r2SCAN gives rhombohedral TlSbTe₂ (thallium antimony telluride) (R3̄m) an average volume per atom of 34 Å3/atom. When TlSbTe2 (R-3m) is measured, the volume is 32.93 Å³/atom (diffraction).

r2SCAN predicts that MgTiNi2Bi2 (I-42d) has an average volume per atom of 19 Å3/atom.

r2SCAN gives Ruddlesden-Popper distrontium iridium tetroxide an average volume per atom of 14 Å3/atom. In experiments on it, the volume is 13.89 Å³/atom (diffraction).

HSE06 predicts that tetragonal LiGaGe₂N₄ (I4̄) has an average volume per atom of 11 Å3/atom.

r2SCAN predicts that Bi3Mg2Ta3O14 (P1) has an average volume per atom of 13 Å3/atom.

r2SCAN predicts that NaBa2InTe3 (R3m) has an average volume per atom of 40 Å3/atom.

r2SCAN gives Li5Mg2AlP4 (I-42m) an average volume per atom of 17 Å3/atom.

r2SCAN gives monoclinic BePO₂N (Cm) an average volume per atom of 10 Å3/atom.

r2SCAN gives rhombohedral Mn₇Fe₂S₈ (R3̄m) an average volume per atom of 19 Å3/atom.

optB86b-vdW gives rhombohedral Li₂H (R3̄m) an average volume per atom of 12 Å3/atom.

r2SCAN predicts that ScPtAl2 (Cmcm) has an average volume per atom of 17 Å3/atom.

r2SCAN gives monoclinic TeSe₂ (P2/c) an average volume per atom of 33 Å3/atom.

HSE06 gives rhombohedral Y₂CS (R3̄m) an average volume per atom of 19 Å3/atom.

r2SCAN+rVV10 predicts that MgSnN2 (Pna21) has an average volume per atom of 14 Å3/atom.

HSE06+D3 gives orthorhombic Na₂PtTe₂ (Immm) an average volume per atom of 28 Å3/atom.

r2SCAN gives orthorhombic ZnInAlO₄ (Cmcm) an average volume per atom of 12 Å3/atom.

r2SCAN+rVV10 predicts that K2Hg3Cd3PoTe6 (P-6) has an average volume per atom of 34 Å3/atom.

r2SCAN gives hexagonal RaNbO₃ (P6₃/mmc) an average volume per atom of 18 Å3/atom.

r2SCAN predicts that hexagonal ordered K₃Ta₁.₅Nb₁.₅O₁₂B₂ (P6̄2m) has an average volume per atom of 13 Å3/atom.

r2SCAN+rVV10 gives monoclinic CaHgO₂ (C2/m) an average volume per atom of 16 Å3/atom.

HSE06 predicts that LiGa7N7H (P3m1) has an average volume per atom of 11 Å3/atom.

r2SCAN gives tetragonal ZnBiAs (P4₁2₁2) an average volume per atom of 29 Å3/atom.

r2SCAN+rVV10 gives monoclinic KPS₂ (Cc) an average volume per atom of 26 Å3/atom.

r2SCAN predicts that orthorhombic Tl₂Ta₂SiBAsO₁₂ (P2₁2₁2₁) has an average volume per atom of 13 Å3/atom.

HSEsol predicts that monoclinic Se₅S (C2) has an average volume per atom of 26 Å3/atom.

r2SCAN gives hexagonal ordered Cs₁.₅K₀.₅HfO₃ (P6₃/mcm) an average volume per atom of 18 Å3/atom.

r2SCAN gives YPdCu2AuPb (Cm) an average volume per atom of 18 Å3/atom.

r2SCAN gives tetragonal Be₂PdO₃ (P4₂/mmc) an average volume per atom of 9 Å3/atom.

PBE0 gives LuZn2Hf2F15 (P2/c) an average volume per atom of 18 Å3/atom.

vdW-DF-cx gives HfTeSe2 (P21/m) an average volume per atom of 24 Å3/atom.

HSEsol predicts that monoclinic ZnTi₃O₇ (Cc) has an average volume per atom of 10 Å3/atom.

r2SCAN predicts that hexagonal Ta₂N (ditantalum nitride) (P6₃/mmc) has an average volume per atom of 13 Å3/atom.